We ran hybrid DFT (HSE06) on Sc3SnO2 (P63/mmc) and found that its volume is 14.6 Å³ per atom.
When Co7Sn (Fm-3m) is calculated with DFT (PBEsol), the density of states within about 0.2 eV of the Fermi level is 1.323 states/eV per atom, the spin polarisation near the Fermi level is -67.68 % and the largest spin moment on one atom is 1.728 μB.
We ran N12 on Au3InSb2 (Cmcm) (+2% strain along the [100] axis, no transverse cell relaxation) and found that its density of states within about 0.4 eV of the Fermi level is 0.379 states/eV per atom.
When Au2Cu (Fmmm) (I4/mmm atomic arrangement) is calculated with DFT (r2SCAN) (remark: doubtful: two programs disagree under PBEsol), the reflectance at 589 nm is 66.90 %, the refractive index at 589 nm is 1.133 and the refractive index at 193 nm is 1.374.
When ordered Ta0.25Nb0.75B (Pm-3m) (uniaxially strained by +0.8% along [110]) is calculated with r²SCAN+D3(BJ), the density of states within about 0.2 eV of the Fermi level is 0.208 states/eV per atom, the energy relative to the unstrained cell is 0.879 meV/atom and the uniaxial stress, positive in tension is 2.901 GPa.
We ran HSE06+D3 on C3H12AlN (R3m) (P = 1 GPa) (remark: doubtful: two programs disagree under rVV10) and found that its change in volume is -7.967 %.
We ran MACE-MPA-0+D3(BJ) (machine-learned potential) on AlO (P41212) and found that its bulk modulus is 105 GPa.
We ran PET-OMat-S (machine-learned potential) on Sc3RuGa2Zn3 (P-62m) and found that its shear modulus (Hill average) is 35.85 GPa, its Young's modulus (Hill average) is 94.76 GPa, its elastic constant C11 is 124.4 GPa, its elastic constant C12 is 67.62 GPa, its elastic constant C13 is 71.03 GPa and its elastic constant C33 is 129.0 GPa.
When CdScPdNi (F-43m) is calculated with DFT (PBEsol), the formation energy is -0.49 eV per atom.
We ran DFT (PBEsol) on Ti3Se4 (C2/m) (uniaxially strained by +1.5% along [001]) and found that its net magnetic moment is 0.00 μB per atom.
When Sc3GeN2 (P63/mmc) (P = 6 GPa) is calculated with AM05, the density of states within about 0.4 eV of the Fermi level is 0.196 states/eV per atom.
We ran PET-OMat-S (machine-learned potential) on IrRhZnGa (F-43m) (remark: without LO-TO splitting) and found that its highest zone-center phonon frequency is 209 cm⁻¹.
When Mo7Co6 (R-3m) (+4.5% strain along the [1-100] axis, no transverse cell relaxation) is calculated with DFT (r2SCAN), the density of states within about 0.4 eV of the Fermi level is 1.020 states/eV per atom, the energy relative to the unstrained cell is 32.72 meV/atom and the uniaxial stress, positive in tension is 17.30 GPa.
When SiH4 (I-43m) ((111) biaxial strain, ε_∥ = -2.4%, ε_⊥ = 0) is calculated with revPBE0, the calculated band gap is 9.02 eV.
When ZrS3 (Cmcm) (P = 3 GPa) is calculated with optB86b-vdW, the volume is 19.8 Å³ per atom.
We ran DFT (r2SCAN) on Cs2LiVI6 (P-3m1) and found that its density is 4.483 g/cm³, its mean distance to the nearest neighbour is 3.070 Å, its lattice constant a is 8.186 Å, its lattice constant c is 6.926 Å and its mean distance from the V site to its 6 nearest neighbours is 2.798 Å.
When AuCu2GeTe4 (P1) is calculated with DFT (r2SCAN), the density is 6.867 g/cm³, the mean distance to the nearest neighbour is 2.577 Å, the lattice constant a is 7.367 Å, the lattice constant b is 7.383 Å and the lattice constant c is 8.539 Å.
We ran PET-MAD-S 1.6 (machine-learned potential) on Sc2BiSe (R3m) and found that its shear modulus (Hill average) is 37.58 GPa, its Young's modulus (Hill average) is 95.10 GPa, its elastic constant C11 is 107.1 GPa, its elastic constant C12 is 33.21 GPa, its elastic constant C13 is 53.69 GPa and its elastic constant C33 is 119.2 GPa.
Measurements on CdO (Fm-3m) find a volume of 12.94 Å³/atom (diffraction). We ran SevenNet-l3i5 (machine-learned potential) on zinc-blende CdO and found that its volume is 17.1 Å³ per atom.
When Cu3Mg (Pm-3m) is calculated with DFT-LDA, the bulk modulus is 127 GPa.
We ran hybrid DFT (HSE06) on Cu2GeTe3 (Cc) (remark: doubtful: it includes the strain energy of another functional's geometry) and found that its energy relative to the Imm2 order is -0.746 meV/atom.
We ran DFT-LDA on C3H3BrN2O3 (P21/m) and found that its volume is 10.5 Å³ per atom.
When Sr3SiO (Pnma) (under +0.75% shear between [100] and [010]) is calculated with DFT (PBEsol), the energy relative to the unstrained cell is 0.163 meV/atom and the shear stress is 0.280 GPa.
When Ti2Te (C2/m) is calculated with hybrid DFT (HSE06), the calculated band gap is 0.00 eV.
We ran mBEEF on Ca2RuIrO6 (C2/m) and found that its formation energy is -1.93 eV per atom.
We ran SevenNet-l3i5 (machine-learned potential) on Bi3SbO2S4 (Cm) and found that its volume is 23.8 Å³ per atom.
When TaNb6 (I4/mmm) (+1.6% equibiaxial strain in (001)) is calculated with MACE-MPA-0 (machine-learned potential), the volume is 18.5 Å³ per atom.
When Nb3Sb2 (R-3m) is calculated with DFT (r2SCAN), the formation energy is -0.28 eV per atom.
We ran DFT-LDA on MnTe2 (R-3m) (-0.8% equibiaxial strain in (0001)) and found that its net magnetic moment is 0.94 μB per atom.
We ran PET-MAD-S 1.6 (machine-learned potential) on ordered Zr0.5Ti0.5Si (Pmm2) and found that its volume is 16.6 Å³ per atom.
We ran TPSSh on SrBi2TiO6 (R3) (P = 3 GPa) and found that its calculated band gap is 3.68 eV.
When SrSb4O6Br2 (I4/mmm) ((001) biaxial strain, ε_∥ = +1.5%, ε_⊥ = 0) is calculated with r²SCAN+D3(BJ)-ATM, the energy relative to the unstrained cell is 5.464 meV/atom and the mean in-plane stress, positive in tension is 3.149 GPa.